1. chalcopyrite ZnGeP2 (I-42d), +2.4% biaxial strain in the (001) plane: r2SCAN calculated smallest direct gap 1.359 eV; vs experimental value: unstrained ZnGeP2 (chalcopyrite, I-42d): smallest direct gap 2.37 eV (298 K)
2. alpha-tellurium dioxide, biaxial ε_∥ = -3%, (110) plane: HSE06 calculated smallest direct gap 4.120 eV; vs experimental value: unstrained TeO2 (alpha-TeO2 (paratellurite), P41212): smallest direct gap 3.79 eV (powder, diffuse reflectance spectroscopy)
3. SrVF6 (R-3m), biaxial ε_∥ = -1%, (11-20) plane: r²SCANh largest spin moment on one atom 0.837 μB, energy relative to the unstrained cell -0.457 meV/atom, mean in-plane stress, positive in tension -1.020 GPa
4. bismuth oxyselenide (I4/mmm), sheared by +2.4% between the [100] and [001] axes: WC calculated smallest direct gap 1.318 eV
5. fergusonite LuNbO4 (C2/c), -1% biaxial strain in the (001) plane: PET-MAD-S 1.6 (machine-learned potential) energy relative to the unstrained cell 1.883 meV/atom, mean in-plane stress, positive in tension -2.643 GPa
6. HgAl2Se4 (P-42m): mBEEF volume 26.4 Å³/atom; vs experimental value: HgAl2Se4 (I-4): volume 24.99 Å³/atom (diffraction)
7. Al2GeS (I-42d): LDA bulk modulus 68 GPa
8. indium(I) sulfide (Cmcm), -4.5% biaxial strain in (001), no Poisson relaxation: r²SCAN+D4+SOC density of states within about 0.2 eV of the Fermi level 0.207 states/eV per atom, energy relative to the unstrained cell 50.73 meV/atom, mean in-plane stress, positive in tension -8.564 GPa
9. ZnSiAs2 (R3m), at 3 GPa: r2SCAN lattice constant a 3.906 Å, lattice constant c 19.02 Å, density 4.823 g/cm³, mean distance to the nearest neighbour 2.331 Å, shortest distance from Zn to its first shell of neighbours 2.341 Å, longest distance from Zn to its first shell of neighbours 2.481 Å; vs experimental value: ZnSiAs2 (chalcopyrite, I-42d) at ambient pressure: density 4.7 g/cm³
10. YCoC2 (Amm2): r2SCAN energy of formation -0.46 eV/atom
11. HgZn4Te5 (I-4m2): SevenNet-0 (machine-learned potential) elastic constant C44 18.89 GPa, Poisson's ratio (Hill average) 0.348, longitudinal speed of sound in a polycrystal 3.176 km/s, transverse speed of sound in a polycrystal 1.533 km/s, elastic Debye temperature 163.5 K
12. Ti6CN5 (R32): PBEsol transverse speed of sound in a polycrystal 5.239 km/s, elastic Debye temperature 814.3 K